[BEEF-vdW] La2CuNiRu2Ge4 [C222]: formation energy = -0.5 eV per atom
[RPA@r2SCAN] Mg3ZnC4N8 [R-3m]: formation energy = -0.5 eV per atom
[rVV10] Bi2Sb4S3Te6 [Cm]: formation energy = -0.2 eV per atom
[LDA] TiSe2 [P63/mmc], sheet, 1 layer (remark: doubtful: it includes the strain energy of another functional's geometry): formation energy = -1.1 eV per atom
[LDA] delta-Pd2Al3 [P-3m1] (remark: doubtful: it includes the strain energy of another functional's geometry): formation energy = -0.8 eV per atom
[r²SCAN] ScAgHfSe4 [Imma]: formation energy = -1.4 eV per atom
[GGA-PBEsol] Ca3Al2Si2 [Immm]: formation energy = -0.4 eV per atom
[MACE-MPA-0 (machine-learned potential)] Ir2ZnGa [P4/mmm]: formation energy = -0.3 eV per atom
[GGA-PBEsol] TaVGe [P-62m]: formation energy = -0.4 eV per atom
[WC] Zn3Cd5SeTe7 [Pmm2] (remark: doubtful: it includes the strain energy of another functional's geometry): formation energy = -0.4 eV per atom
[r²SCAN] Ba4O3 [P-43m]: formation energy = -2.3 eV per atom
[LDA] ZnSnO3 [Pnc2] (remark: doubtful: it includes the strain energy of another functional's geometry): formation energy = -1.9 eV per atom
[OFR2] Hf2NbB6 [P6/mmm]: formation energy = -0.9 eV per atom
[HSE06] Li3Ba3SbBi2 [P-62m]: formation energy = -1.0 eV per atom
[GGA-PBEsol] ScCrAs2 [R-3m]: formation energy = -0.7 eV per atom
[GGA-PBEsol] HfTi3Mo2C4N2 [C2]: formation energy = -0.9 eV per atom
[LDA+SOC] InAlSe3 [R3m] (remark: doubtful: it includes the strain energy of another functional's geometry): formation energy = -0.6 eV per atom
[BEEF-vdW] Zr2TiAl3 [P63/mmc] (remark: doubtful: it includes the strain energy of another functional's geometry): formation energy = -0.4 eV per atom
[r2SCAN+D3(BJ)] TaMo2Se6 [Cm]: formation energy = -0.8 eV per atom
[LDA] TiTaNi2Si4 [Pmm2]: formation energy = -0.5 eV per atom
[SG4] Bi2Sb2Se3Te3 [P2/m], sheet, 1 layer (remark: doubtful: it includes the strain energy of another functional's geometry): formation energy = -0.2 eV per atom
[GGA-PBEsol] Ti2CoAl [R3m]: formation energy = -0.1 eV per atom
[HSE06] MgSiSbAs [I212121]: formation energy = -0.2 eV per atom
[MS1] stibnite Sb2S3 (remark: doubtful: it includes the strain energy of another functional's geometry): formation energy = -0.2 eV per atom; vs lab value: formation enthalpy = -151.7 kJ/mol, or -0.3145 eV/atom (298 K, EMF of concentration cells)
[SevenNet-0 (machine-learned potential)] Mg4HgPbSe4Te2 [Cm]: formation energy = -0.9 eV per atom
[GGA-PBEsol] BaRhB [P4/nmm]: formation energy = -0.4 eV per atom
[SevenNet-0 (machine-learned potential)] Y3IrAu2In3 [P-62m]: formation energy = -0.7 eV per atom
[r²SCAN] Ta2NbW3Al2 [C2]: formation energy = -0.1 eV per atom
[SevenNet-0 (machine-learned potential)] HfTi3Cr2Si4 [Amm2]: formation energy = -0.7 eV per atom
[SOGGA] HfMoAs [P-62m] (remark: doubtful: it includes the strain energy of another functional's geometry): formation energy = -0.8 eV per atom
[LAK] Zr3Pt4Si4 [Immm] (remark: doubtful: it includes the strain energy of another functional's geometry): formation energy = -1.0 eV per atom
[HSE06] Bi3Te2Se2 [C2/m] (remark: doubtful: it includes the strain energy of another functional's geometry): formation energy = -0.2 eV per atom